With PBE+U, we obtain for hexagonal CsRb₂Mn₂F₉ (space group P6₃/mmc) a highest spin moment of any atom of 3.960 μ_B.
With DFT-r2SCAN, we obtain for tetragonal Li₆O₂ClBr (space group P4/mmm) (biaxially strained by +1% in the (001) plane) a cell length a of 3.941 angstrom, a cell length c of 7.755 angstrom, a ρ of 2.606 g/cc, a ⟨d_NN⟩ of 2.108 angstrom, a shortest center-to-vertex distance in the Li coordination polyhedron of 1.903 angstrom and a distance from Li to its farthest first-shell neighbor of 1.974 angstrom.
Calculations on cubic V₆PtPd (space group Pm3̄) with DFT-PBEsol yield a minimum optical phonon frequency ω_min at the Γ point (imaginary modes negative) of 94.19 1/cm.
Calculations on trigonal HfWSSe₃ (space group P3m1) with rev-vdW-DF2 yield a formation enthalpy of -0.9 eV per atom.
Calculations on Si6C5Ge (space group P3m1) (at 3 GPa) with GFN1-xTB (tight binding) yield an electronic DOS in a window of about ±0.4 eV centered on the Fermi energy of 0.184 states/eV per atom.
With DFT (LDA), we obtain for MoReS4 (space group Cm) an electronic DOS in a window of about ±0.2 eV centered on the Fermi energy of 0.483 states/eV per atom.
Calculations on Rh with DFT-PBE yield an electronic DOS in a window of about ±0.2 eV centered on the Fermi energy of 1.400 states/eV per atom, a mean magnitude of the group velocity on the Fermi surface of 5.797 10⁵ m/s, a G_VRH of 150.6 GPa, a Young's modulus (Voigt–Reuss–Hill average) of 377.2 GPa, an elastic stiffness coefficient c11 of 405.9 GPa and an elastic stiffness coefficient c12 of 177.4 GPa. In experiments on it, the shear modulus is 149 GPa, the Young's modulus is 372 GPa (fcc), the C11 is 412.6 GPa (single crystal, 300 K) and the C12 is 194 GPa (single crystal).
Calculations on a two-dimensional (2D) nanosheet of CaGeSe₃ with PBEsol+D3(BJ) yield an electronic DOS in a window of about ±0.2 eV centered on the Fermi energy of 0.738 states/eV per atom.